Computed values

ordered In0.5Al0.25Ga0.25As0.75Sb0.25 (Amm2), Amm2 order with 100% unlike pairs
functional: vdW-DF-cx
remark: doubtful: it includes the strain energy of another functional's geometry
formation energy: -0.22 eV per atom

CoNiRuSi6 (Imm2)
functional: PBE
lattice parameter a: 3.812 Å
lattice constant b: 5.595 Å
cell length c: 11.58 Å
density: 5.205 g/cm³
mean nearest-neighbor separation: 2.339 Å
shortest bond length from Si to its first coordination sphere: 2.320 Å

CdPb2SeTe2 (P3m1)
functional: PBE
formation energy: -0.34 eV per atom

ordered Cs0.5Rb0.5Cl (P-3m1), +3% biaxial strain in the (0001) plane
functional: LDA
strain energy Es: 5.227 meV atom⁻¹
mean biaxial stress (tension positive): 0.792 GPa

Si5Ge3 (P-43m), -2.25% uniaxial strain along [110], other dimensions held
functional: SevenNet-0 (machine-learned potential)
softest optical mode frequency at q = 0 (negative if unstable): 118.2 cm⁻¹

orthorhombic perovskite BaO3Pb, -1% uniaxial strain along [100]
functional: r²SCAN
remark: doubtful: the gap is so narrow that the bands may be inverted
effective mass of electrons: 0.53 m₀

CdMg2Pb (F-43m), on the lattice of Li2CdPb
functional: PBEsol
remark: doubtful
average band velocity magnitude at EF: 8.803 10⁵ m/s

ordered Sc0.5Al0.5N (P4/mmm)
functional: LDA
remark: without LO-TO splitting
highest phonon wavenumber at q = 0 (without LO–TO splitting): 654 cm⁻¹

W2MoSi6 (C222), -1% biaxial strain in the (010) plane
functional: PET-OMAD-S (machine-learned potential)
softest optical mode frequency at q = 0 (negative if unstable): 147.7 cm⁻¹

As5NiOs3Sb3 (Pm), -3% biaxial strain in the (001) plane
functional: optB88-vdW
remark: doubtful
density of states N(E) averaged over approximately EF ± 0.4 eV: 0.260 states/eV per atom

hcp Au (P6_3/mmc)
functional: CHGNet 0.3.0 (machine-learned potential)
polycrystalline shear modulus in the Voigt-Reuss-Hill approximation: 6.97 GPa
modulus of elasticity (Hill average): 20.49 GPa
elastic constant C11: 122.6 GPa
elastic constant C12: 107.3 GPa
elastic constant C13: 102.0 GPa
elastic constant C33: 122.3 GPa
experimental value: Au (Fm-3m): shear modulus = 27 GPa (polycrystal, pure, annealed), Young's modulus = 80 GPa

ordered SnS0.5Se0.5 (Pmn2_1)
functional: rev-vdW-DF2
effective mass of electrons: 0.17 m₀

O7Sc2Zr2 (Fd-3m)
functional: PBEsol
bulk modulus B0: 175 GPa

CaO6Sc2Zr (R32)
functional: PBEsol
effective mass of electrons: 0.71 m₀

O3W (Pm-3m), +1.6% biaxial strain in the (110) plane
functional: LDA
remark: without LO-TO splitting
highest phonon wavenumber at q = 0 (without LO–TO splitting): 580 cm⁻¹

Al3P8V3 (R3)
functional: LAK
net magnetic moment μ: 0.57 μB per atom

K4S4Sn (P-43m)
functional: revPBE
formation energy: -0.93 eV per atom

ordered TiSi0.75Ge0.25 (P2/m)
functional: rSCAN
remark: doubtful: it includes the strain energy of another functional's geometry
formation energy: -0.52 eV per atom

MnI2 (C2/m), -1.6% uniaxial strain along [010]
functional: PBE
highest spin moment of any atom: 4.217 Bohr magnetons
experimental value: unstrained MnI2 (trigonal, P-3m1): ordered moment = 4.6 μB (for Mn, 1.3 K)

CaGaPt (Pnma)
functional: r²SCAN
V/N: 19.8 Å³/atom
experimental value: volume = 20.14 Å³/atom (diffraction)

Br2CsISn (P4/mmm), -1% uniaxial strain along [110]
functional: r²SCAN
lattice parameter a: 5.834 Å
cell length c: 6.262 Å
density: 4.195 g/cm³
mean nearest-neighbor separation: 3.195 Å
shortest bond length from Sn to its first coordination sphere: 2.917 Å
longest Sn–neighbour distance in the first coordination sphere: 3.131 Å

O5TaV (Pm), at 20 GPa
functional: PBE
density: 6.856 g/cm³
mean nearest-neighbor separation: 1.811 Å
shortest bond length from V to its first coordination sphere: 1.689 Å
longest V–neighbour distance in the first coordination sphere: 1.689 Å
relative volume variation: -16.94 %

PbSe, sheet, -0.5% uniaxial strain in its plane, at right angles to a shortest lattice vector
functional: r²SCAN
effective mass of electrons: 0.14 m₀

B2Ru3Zr (P6/mmm)
functional: optB88-vdW
remark: doubtful: it includes the strain energy of another functional's geometry
formation energy: -0.44 eV per atom